Computed values

Compound & Symmetry & measured & Method & Remark & Total magnetic moment per atom [μB/atom] \\
\hline
Ge$_{7}$Te$_{2}$I$_{10}$ & No. 164 & - & r2SCAN+rVV10 & - & 0.00 \\
Li3ScCu3Al2 & P3m1 & - & PBE & - & 0.00 \\
Na$_{2}$PbP$_{4}$O$_{12}$ & No. 125 & - & r²SCAN & - & 0.00 \\
BaFeO$_{3}$ & No. 12 & BaFeO3 (cubic perovskite, Pm-3m): saturation moment per atom = 0.7 μB (powder, in a saturating field, magnetisation) & r2SCAN+U & - & 0.00 \\
KAgTa$_{2}$O$_{6}$ & No. 155 & - & r²SCAN & - & 0.00 \\
TlCdSbTe$_{3}$ & No. 9 & - & r2SCAN+rVV10 & - & 0.00 \\
Li3Y2P3 & R-3m & - & r²SCAN & - & 0.00 \\
Ba4Fe3NbO12 & R-3m & - & r2SCAN+U & - & 0.00 \\
tetragonal Na$_{3}$PS$_{4}$ & No. 114 & - & HSE06 & - & 0.00 \\
Ba$_{2}$BeBiN & No. 11 & - & r2SCAN+rVV10 & - & 0.00 \\
Ba$_{2}$Ag$_{2}$PdS$_{4}$ & No. 12 & - & r2SCAN+rVV10 & - & 0.00 \\
GdMg2 & Fd-3m & - & r2SCAN+rVV10 & - & 0.00 \\
MnFe$_{4}$Co$_{2}$ & No. 166 & - & r²SCAN & - & 2.49 \\
AlReTcO6 & P42nm & - & r²SCAN & - & 0.00 \\
CdFeMo$_{2}$O$_{8}$ & No. 3 & - & r²SCAN & - & 0.00 \\
Li$_{9}$Mn$_{4}$Ti$_{3}$O$_{16}$ & No. 2 & - & r²SCAN & the magnetic order is undecided & 0.25 \\
GdFe$_{4}$Ga$_{2}$Al$_{6}$ & No. 71 & - & r²SCAN & - & 0.01 \\
CoF$_{4}$ & No. 64 & - & r2SCAN+U & - & 0.00 \\
Li$_{14}$Mg$_{2}$Si$_{3}$ & No. 160 & - & PBE & - & 0.00 \\
CsTa(BO3)2 & R-3m & - & r²SCAN & - & 0.00 \\
La$_{4}$Zn$_{2}$Sb$_{5}$As$_{3}$ & No. 25 & - & r2SCAN+rVV10 & - & 0.00 \\
Ra2AcBiO6 & C2/m & - & r2SCANh & - & 0.00 \\
CsFe2O4 & Cm & - & r2SCAN+U & - & 0.00 \\
Rb$_{2}$Al$_{2}$Sb$_{2}$O$_{7}$ & No. 164 & - & r2SCAN+rVV10 & - & 0.00 \\
RbMg$_{2}$Mn$_{2}$As$_{3}$ & No. 99 & - & r²SCAN & - & 0.00 \\
Li3SbS4 & Pmn21 & - & r²SCAN & - & 0.00 \\
KNb$_{3}$Te$_{6}$ & No. 189 & - & r2SCAN+rVV10 & the magnetic order is undecided & 0.00 \\
YSc(BO3)2 & R-3 & - & r²SCAN & - & 0.00 \\
CuTa$_{2}$O$_{6}$ & No. 71 & - & PBE & - & 0.00 \\
HgCdSe$_{2}$ & No. 19 & - & r2SCAN+rVV10 & - & 0.00 \\
TlIBr & No. 139 & - & r2SCAN+rVV10 & - & 0.00 \\
CaV$_{2}$O$_{6}$ & No. 15 & - & r2SCAN+rVV10 & - & 0.00 \\